First-principles data

r²SCAN run on AgTlTe (Pnma), Cd at the Tl position, 12.5% Cd finished: lattice constant a = 8.918 Å, lattice constant b = 4.861 Å, lattice constant c = 7.901 Å, mean distance from the doped site to its 14 nearest neighbours = 3.560 Å, change in volume per atom = 0.149 %
PBE+D3(BJ) run on WSSe (P3m1) finished: lattice constant a = 3.216 Å, lattice constant c = 24.91 Å
PBE run on SiZrO4 (I-4m2), under -3.6% of biaxial strain in the (001) plane (on the ordered crystal's own axes) finished: lattice constant a = 3.618 Å, lattice constant c = 10.31 Å
PBEsol run on δ-MoN (P63mc), O at the N position (site 2 of 2), 1 in 16 finished: lattice constant a = 5.670 Å, lattice constant c = 5.641 Å, mean distance from the doped site to its 6 nearest neighbours = 2.221 Å, change in volume per atom = 0.203 %
rev-vdW-DF2 run on alpha-SnS (Pnma), Ga at the Sn position, 6.25% Ga finished: lattice constant a = 11.28 Å, lattice constant b = 3.980 Å, lattice constant c = 4.328 Å, mean distance from the doped site to its 3 nearest neighbours = 2.465 Å, change in volume per atom = -1.099 %
LDA run on LaNdH6 (R-3m), Lu substituting for Nd, 1 in 4 finished: lattice constant a = 3.758 Å, lattice constant c = 18.45 Å, mean distance from the doped site to its 8 nearest neighbours = 2.172 Å, change in volume per atom = -2.378 %
PBE run on Nb2WCN2 (P3m1), Se at the C position, 1 in 4 finished: lattice constant a = 2.997 Å, lattice constant c = 8.777 Å, mean distance from the doped site to its 6 nearest neighbours = 2.396 Å, change in volume per atom = 4.865 %
PBE run on Ba3GeO5 (I4/mcm) finished: lattice constant a = 7.410 Å, lattice constant c = 11.75 Å, density = 5.814 g/cm³, mean distance to the nearest neighbour = 2.209 Å, mean distance from Ge to its 4 nearest neighbours = 1.784 Å; vs measured: Ba3GeO5 (tetragonal): density 5.79 g/cm³
PBEsol run on TiNbSi4 (Amm2) finished: lattice constant a = 3.576 Å, lattice constant b = 3.523 Å, lattice constant c = 13.58 Å, density = 4.913 g/cm³, mean distance to the nearest neighbour = 2.501 Å, shortest distance between two atoms = 2.409 Å
PBEsol run on Mn2CoNiSb2 (R3m), Pb at the Sb position (next to 3 Co and 1 Ni), 1 in 8 finished: lattice constant a = 4.083 Å, lattice constant c = 20.06 Å, mean distance from the doped site to its 4 nearest neighbours = 2.579 Å, change in volume per atom = 0.660 %
PBE run on Sn2Si3C2Ge3 (P1) finished: lattice constant a = 3.753 Å, lattice constant b = 5.409 Å, lattice constant c = 9.999 Å
PBE run on Zn2SiO4 phase II finished: lattice constant a = 7.123 Å, lattice constant c = 6.518 Å; vs measured: a = 7.007, c = 6.464 Å (diffraction structure refinement)